According to GGA-PBEsol, CuBaH3 [Pm-3m] has a volume of 11.6 Å³ per atom.
At the SevenNet-0 (machine-learned potential) level, B19 MoIr [Pmma] (+2% uniaxial strain along [010]) shows a volume of 15.1 Å³ per atom. In the lab, unstrained MoIr (Pmma) shows a volume of 14.64 Å³/atom (diffraction).